## beta-Ba3Ge4
r²SCAN results
mass density: 5.15 g/cm3
cohesive energy: 3.78 eV per atom

## HfGe4O10 (Pbcn)
r²SCAN results
static relative permittivity ε_r screening a point charge: 14.9

## Ta6PdTe (tantalum palladium telluride) (Cmcm)
r²SCAN results
mass density: 14.11 g/cm3
E_hull (compound itself excluded from the hull): 70 meV per atom
cohesive energy: 6.90 eV per atom
N(E_F): 0.70 per eV per atom

## B2 rubidium bromide
GGA-PBEsol results
shear modulus: 10 GPa
Young's modulus: 25 GPa
experimental value: RbBr (Fm-3m): shear modulus 6.46 GPa; RbBr (NaCl structure, Fm-3m): Young's modulus 16.71 GPa (polycrystal, 298 K, Voigt-Reuss-Hill average of single-crystal constants, from single-crystal elastic constants)